| formula | symmetry | system | method | result | expt. |
|---|---|---|---|---|---|
| TiTaNb2N4 | P4mm | - | PBEsol | density of states within about 0.4 eV of the Fermi level 0.430 states/eV per atom | - |
| InSnAu4Sb2Bi4 | Pm | - | MACE-MPA-0 (machine-learned potential) | shear modulus (Hill average) 5.44 GPa; Young's modulus (Hill average) 15.77 GPa; highest zone-centre vibration of the computed cell 119.3 cm⁻¹; energy of mixing from InAu2SbBi2 and SnAu2SbBi2 in the R3m structure -0.651 meV/atom; Poisson's ratio (Hill average) 0.449; longitudinal speed of sound in a polycrystal 2.376 km/s | - |
| 1T-TaTe2 | P-3m1 | - | N12 | calculated band gap 0.00 eV | TaTe2 (C2/m): band gap 0 eV (metallic, no gap) |
| B2 IrAl | - | - | vdW-DF3-opt1 | density of states within about 0.4 eV of the Fermi level 0.371 states/eV per atom | - |
| ZrIr2In | I4/mmm | - | r2SCAN | density of states within about 0.4 eV of the Fermi level 0.235 states/eV per atom | - |
| PbSn2SSe2 | I4/mmm | (110) face, 8.9 Å thin film | r2SCAN | ionization energy 4.08 eV | - |
| Co3PdNi6 | P21/m | - | MACE-MPA-0 (machine-learned potential) | bulk modulus 209 GPa | - |
| Ti4InGeN2 | P-6m2 | (11-20) face, 7.6 Å thin film | PBEsol | density of states within about 0.2 eV of the Fermi level 0.565 states/eV per atom | - |